{"formula": "Ta8Au", "sg": "I4/mmm", "case": "(110) surface, 13.6 Å film", "xc": "GGA-PBEsol", "work function [eV]": 4.88}
{"formula": "Au₃Cu", "sg": "#166", "case": "(11-20) surface, 8.5 Å film", "xc": "HSEsol", "theoretical band gap [eV]": 0.00, "experiment": "bulk Au3Cu (ordered L1_2, Pm-3m): band gap = 0 eV (metallic, no gap)"}
{"formula": "Cd₄NaP₃", "sg": "#166", "case": "(11-20) surface, 10.8 Å film", "xc": "TM", "remark": "doubtful: it includes the strain energy of another functional's geometry", "surface energy [J/m2]": 0.65}
{"formula": "GaNi₂Sc₄Zn", "sg": "#166", "case": "(10-10) surface, 5.3 Å film", "xc": "GGA-PBEsol", "density of states within about 0.2 eV of the Fermi level [states/eV per atom]": 0.944}
{"formula": "Mg₃S₅Se₃Zn₅", "sg": "#6", "case": "substitutional indium on the zinc site (site 4 of 5), 1 in 10", "xc": "MS-PBEl", "theoretical widest gap near the Fermi level [eV]": 1.582, "theoretical gap between filled and empty levels [eV]": 0.000}
{"formula": "ScTi5Co6", "sg": "Immm", "case": "neutral Sc-on-Co antisite (next to 6 Co, 1 Sc and 7 Ti), 24-atom cell, from the pure elements", "xc": "SevenNet-l3i5 (machine-learned potential)", "formation energy [eV]": 1.41}
{"formula": "corundum-type In₂O₃", "sg": "#167", "case": "substitutional lithium on the indium site, 1 in 12", "xc": "GGA-PBEsol", "net spin moment of the cell [μB]": 2, "largest spin moment on one atom [μB]": 0.319}
{"formula": "CoNi₂Te₂", "sg": "#72", "case": "(010) surface, 15.5 Å film", "xc": "HISS", "theoretical band gap [eV]": 0.00}
{"formula": "Al₂Ga₅P₄Sb₃", "sg": "#8", "case": "substitutional sulfur on the antimony site (site 2 of 3), 1 in 9", "xc": "r²SCAN", "remark": "doubtful", "substitution energy [eV]": -0.47}
{"formula": "PdSnS4", "sg": "P-1", "xc": "rev-vdW-DF2", "bulk modulus [GPa]": 45}
{"formula": "Ni", "sg": "#225", "xc": "LDA", "density of states within about 0.2 eV of the Fermi level [states/eV per atom]": 1.712, "mean Fermi velocity [10⁵ m/s]": 2.790, "spin polarisation near the Fermi level [%]": -79.33, "largest spin moment on one atom [μB]": 0.616, "experiment": "ordered moment = 0.62 μB (for Ni, neutron scattering)"}
{"formula": "NbMoS2Se2", "sg": "Cm", "case": "sheet, 2 layers", "xc": "rVV10", "density of states within about 0.2 eV of the Fermi level [states/eV per atom]": 0.620}